Simulation summary

Task: estimate the DFT-r2SCAN result for LiCaSiB7 (No. 26).
Answer: mass density 2.22 g/cm³, E_coh 5.45 eV/atom and DOS at EF 0.10 per eV per atom

Task: estimate the DFT-HSE06 result for orthorhombic perovskite NaVF3.
Answer: calculated minimum direct band gap 3.66 eV

Task: estimate the DFT-PBEsol result for L10 FeAu.
Answer: PBEsol magnetocrystalline anisotropy field, calculated self-consistently 1.30 T, magnetic hardness κ (SCF, PBEsol) 0.77, theoretical (BH)_max limit from self-consistent PBEsol 263 kJ/m³ and magnetization μ_0M (PBEsol) 1.15 T

Q: What does DFT-r2SCAN give for Mn5P2Se2 (No. 49)?
A: The total magnetic moment per atom is 0.00 μ_B/atom.

Task: estimate the DFT-r2SCAN result for Mn4O5 (No. 13).
Answer: mass density 4.88 g/cm³, E_compound − E_competing phases 38 meV/atom and E_coh 5.02 eV/atom

Task: estimate the DFT-PBE result for ZrCl (No. 166).
Answer: V/N 25.6 Å³/atom
When it is measured, the volume is 22.37 Å³/atom (diffraction).

Q: What does HSEsol give for Tm2MgSe4 (Fd-3m)?
A: The mass density is 6.07 g/cm³ and the E_compound − E_competing phases is 5 meV/atom.

Q: What does DFT-PBE give for TbPd3In2 (No. 164)?
A: The V/N is 19.2 Å³/atom.